| compound | space group | system | experiment | theory | remark | result |
|---|---|---|---|---|---|---|
| F6NaOs | R-3m | - | - | HSE12 | - | lowest zone-center optical phonon frequency (negative if imaginary) -80.85 cm^-1 |
| D03 AlFe3 | - | +2% biaxial strain in the (001) plane | unstrained AlFe3 (D03, Fm-3m): ordered moment 1.46 μB (for Fe, 298 K, A site, neutron diffraction) | DFT (LDA) | doubtful: the run may have ended in a false, metastable or unconverged electronic or spin state | highest spin moment of any atom 2.057 Bohr magnetons |
| AgLu2Zr2 | I4/mmm | on the lattice of Sc2Zr2Ag | - | r2SCAN+SOC | - | computed electronic band gap 0.00 eV |
| HfOZr | P3m1 | +1.2% shear strain between [0001] and [1-100] | - | DFT (r2SCAN) | - | density of states N(E) averaged over approximately E_F ± 0.2 eV 0.247 states/eV per atom; average electron speed at the Fermi level 6.195 10⁵ m/s; intraband plasma frequency ω_p (isotropic average) 4.218 eV; mean ρ_0 × λ over crystal directions 18.82 10⁻¹⁶ Ω m²; energy relative to the unstrained structure 0.793 meV atom⁻¹; τ_shear 1.343 GPa |
| HfMgO6ScY | R3 | - | - | DFT-PBEsol | - | θ_D from elastic constants 504.9 K |
| cubic double perovskite AlNbO6Sr2 | - | - | - | PET-OMat-S (machine-learned potential) | - | V/N 12.2 Å³ per atom |
| Co2NbRu | P4/mmm | - | - | LDA (VWN) | - | density of states N(E) averaged over approximately E_F ± 0.2 eV 1.042 states/eV per atom; average electron speed at the Fermi level 3.316 10⁵ m/s |
| Na2HfF6 | P-62m | - | - | PET-MAD-S 1.6 (machine-learned potential) | without LO-TO splitting | ω_max(Γ) 522 cm^-1 |
| PS | C2/c | - | volume 23.57 Å³/atom (diffraction) | PET-MAD-S 1.6+D3(BJ) (machine-learned potential) | doubtful: it relaxed to a cell whose proportions differ from the given one's by over 8% | V/N 23.6 Å³ per atom |
| AlNiZnZr | P-3m1 | - | - | r2SCAN+rVV10 | - | density of states N(E) averaged over approximately E_F ± 0.2 eV 0.446 states/eV per atom |
| O3Rb2Te | P321 | - | - | r2SCAN+D3(BJ) | - | lowest zone-center optical phonon frequency (negative if imaginary) 62.72 cm^-1; average electronic part of the relative permittivity 2.732; directionally averaged long-wavelength refractive index 1.653; n_e − n_o -0.044 |
| CGaTaTi | P-3m1 | +3% biaxial strain in the (0001) plane | - | MACE-MPA-0 (machine-learned potential) | - | energy relative to the unstrained structure 24.25 meV atom⁻¹; mean in-plane stress (negative in compression) 8.734 GPa |
| Ag4Al2La | I4/mmm | - | - | rMS-RPBEl | - | computed electronic band gap 0.00 eV |
| rock-salt OZn | - | +1% uniaxial strain along [001], other dimensions held | - | PET-OMat-S (machine-learned potential) | - | lowest zone-center optical phonon frequency (negative if imaginary) 178.8 cm^-1 |
| InNSc2Zn | P4/mmm | on the lattice of MgSc2InN | - | N12 | - | density of states N(E) averaged over approximately E_F ± 0.2 eV 0.370 states/eV per atom |
| L1₂-ordered AgPt3 | - | - | volume 14.83 Å³/atom (diffraction) | HSEsol | - | V/N 15.1 Å³ per atom |
| NOY2 | C2/m | - | - | DFT-PBEsol | - | density of states N(E) averaged over approximately E_F ± 0.4 eV 0.248 states/eV per atom |
| STe3Zn4 | P3m1 | - | - | Stillinger-Weber (force field) | - | elastic stiffness c44 24.11 GPa; ν_H 0.329; polycrystalline longitudinal elastic wave velocity v_l 4.591 km s⁻¹; aggregate shear-wave velocity V_S 2.318 km s⁻¹; θ_D from elastic constants 260.8 K |
| Lu3Sb2Se2Y | Cm | on the lattice of YLu3Sb2Te2 | - | DFT (r2SCAN) | - | lowest zone-center optical phonon frequency (negative if imaginary) 53.21 cm^-1 |
| AlBa2O6Ru | Fm-3m | +1.5% shear strain between [110] and [001] | - | HSE12 | not the ground state | lowest zone-center optical phonon frequency (negative if imaginary) 141.2 cm^-1 |
| H4InNa | Cmcm | - | - | DD-RSH-CAM | - | computed electronic band gap 6.81 eV |
| GeVZn | P4/nmm | - | - | DFT (r2SCAN) | - | intrinsic resistivity at 300 K 38.5 μΩ-cm |
| CsKLi2S4Sn2 | Cm | - | - | hybrid DFT (HSE06) | - | computed electronic band gap 1.97 eV |
| InAlSb2 | P3m1 | -2.25% biaxial strain in the (0001) plane | - | r2SCAN+rVV10 | - | energy relative to the unstrained structure 11.90 meV atom⁻¹; mean in-plane stress (negative in compression) -2.713 GPa |